DFT-PBEsol predicts that Zn substituting for In in InGaAl2O6 [R3] (1 in 4) has a lattice constant a of 5.012 Å, a lattice constant c of 13.39 Å, a mean distance from the doped site to its 6 nearest neighbours of 2.124 Å and a change in volume per atom of -1.160 %. DFT-PBE gives the ZrHfSi2(100) surface [P2_1/m, #11] (10.6 Å film) a work function of 3.60 eV. optB86b-vdW predicts that the (0001) surface of Nb2WMo2 [R-3m] (13.8 Å film) has a density of states within about 0.2 eV of the Fermi level of 0.780 states/eV per atom. RPBE predicts that the (100) surface of W2CoB2 [Immm] (9.5 Å film) has a density of states within about 0.2 eV of the Fermi level of 0.465 states/eV per atom. DFT-r2SCAN predicts that B substituting for C in a sheet of C (12.5% B) (remark: doubtful) has a theoretical widest gap near the Fermi level of 0.598 eV. DFT-PBE gives face-centered tetragonal indium a volume of 27.1 Å³ per atom. When it is measured, the volume is 25.49 Å³/atom (diffraction). PET-OMAD-S+D3(BJ) (machine-learned potential) predicts that the GaInSb2(11-20) surface [P3m1, #156] (9.1 Å film) has a surface energy of 0.64 J/m². DFT-PBEsol predicts that the Cd2SeTe(11-20) surface [P3m1, #156] (8.8 Å film) has an ionization potential of 5.56 eV. DFT (LDA) predicts that a neutral W vacancy in MoWSe4 [P-6m2] (24-atom cell) (remark: doubtful: the moment doesn't fit the electron count, so bands are partly filled on this k-mesh) has a net spin moment of the cell of 0.633 μB and a largest spin moment on one atom of 0.054 μB. DFT-r2SCAN predicts that a (110) film of MgTe (about 12 Å thick) has a theoretical smallest direct gap of 0.998 eV. optB88-vdW predicts that a freestanding sheet of MoNbS4 [Cm, #8] (2 layers) has a work function of 6.24 eV. r²SCAN+SOC gives the WTiO4(100) surface [I-4m2, #119] (3.9 Å film) a density of states within about 0.2 eV of the Fermi level of 0.351 states/eV per atom. DFT-PBE predicts that a (100) surface slab of Au3Pd2 (about 8 Å thick ({211} on the underlying cubic axes), with Ag for the outermost Pd) has a density of states within about 0.2 eV of the Fermi level of 0.371 states/eV per atom. MACE-MPA-0 (machine-learned potential) gives V_{O}[0] (next to 1 Ta and 1 Ti) in TaTiBa2O6 [P4/mmm, #123] (30-atom cell, from the pure elements) a formation energy of 6.44 eV. r²SCAN+D3(BJ) gives V_{Sb}[0] (next to 2 S and 4 Te) in Sb6STe8 [P-1, #2] (30-atom cell, from the pure elements) (remark: doubtful: it includes the strain energy of another functional's geometry) a formation energy of 1.37 eV. DFT-PBE predicts that the MgCaH4(100) surface [P2_1/m, #11] (5.8 Å film) has an electron affinity of 2.88 eV.